Computed values

| Compound | Symmetry | Case | Theory | Remark | Magnetization M [μB per atom] | observed |
|---|---|---|---|---|---|---|
| Fe5Co3 | Im-3m | - | LDA | - | 2.31 | - |
| BiFeO3 | R3c | +2% biaxial strain in the (10-10) plane | WC | - | 0.59 | BiFeO3 (perovskite): saturation moment per atom 0.01 μB (in a saturating field, 5 K, weak ferromagnetism of canted antiferromagnet, epitaxial film, SQUID magnetometry) |
| Na2Co2C3O9 | Amm2 | - | r²SCAN | - | 0.00 | - |
| murdochite-type Ni6MnO8 | - | - | SCAN | not the ground state | 1.00 | - |
| Cu2CoSnS4 | Fmm2 | ε_biax = +1% in the (001) plane | PBEsol | - | 0.00 | - |
| VTaO4 | I-4m2 | ε_biax = -2% in the (110) plane | LAK | - | 0.33 | - |
| HfVN2 | Imm2 | - | r²SCAN | - | 0.25 | - |
| FeMn2O4 | Imm2 | - | PBE+U | - | 0.14 | FeMn2O4 (spinel): saturation moment per atom 0.221 μB |
| infinite-layer CaCoO2 | P4/mmm | uniaxial ε_[100] = +2%, ε⊥ = 0 | PBEsol | - | 0.52 | - |
| TiV3O8 | Cm | -3.6% biaxial strain in the (001) plane | LDA | - | 0.25 | - |
| FeAu2Ni | P4/mmm | - | PBE | - | 0.81 | - |
| HfTi2VO8 | Cmmm | +1.6% biaxial (010) strain at constant perpendicular cell length | LDA | - | 0.08 | - |
| LiCr3Co2O8 | R3m | - | r²SCAN | - | 0.36 | - |
| VCl2 | C2/m | +2.25% biaxial strain in the (001) plane, other dimensions held | optB88-vdW | - | 0.00 | - |
| PtNi3 | Cmmm | - | PW91 | - | 0.58 | Ni0.75Pt0.25 (alloy): saturation moment per atom 0.44 μB |
| KCoO2 | I-42d | - | PBE | - | 0.00 | - |
| CdCoBr4 | - | ultrathin sheet, biaxial strain ε∥ = +2% | HSE06 | - | 0.50 | - |
| MnNbC2 | Amm2 | - | r²SCAN | - | 0.64 | - |
| TiCu | P4/mmm | - | PBEsol | - | 0.43 | - |
| Nb2CuCo | P4/mmm | - | vdW-DF-cx | - | 0.00 | - |
| FeCo2 | P-3m1 | - | MS2 | - | 1.99 | - |
| Mn7OsRu8Sn8 | I4/mmm | - | PBE | - | 0.09 | - |
| Gd2Ti2O7 pyrochlore | - | - | PBE+U | - | 1.27 | - |
| FeSi | P63/mmc | - | RPBE | - | 0.82 | FeSi (phase not stated): saturation moment per atom 0.1 μB (5 K, disordered alloy, per Fe atom, magnetisation measurements) |
| Cu2MnSn | Ama2 | uniaxial ε_[100] = +1.5%, ε⊥ = 0 | PBEsol | not the ground state | 0.71 | unstrained Cu2MnSn (Fm-3m): saturation moment per atom 1.028 μB (saturation magnetisation) |
| IrNiO4 | Cmmm | - | PBE+U | - | 0.26 | - |
| CrPS4 | - | ultrathin sheet | PBE | - | 0.50 | - |
| Sr2ZrRuO6 | C2/m | [100] axis strained uniaxially by +2% | PBE | - | 0.20 | - |
| MnZn | Pm-3m | - | PBEsol | - | 1.38 | - |
| FeCoNi2 | Pmm2 | [001] axis strained uniaxially by +0.5% | r²SCAN | - | 1.52 | - |
| Mn3Co2Ni | P-3m1 | - | PW91 | - | 2.19 | - |
| NbFe3 | Fm-3m | in the unit cell of NbW3 | PBEsol | - | 1.55 | - |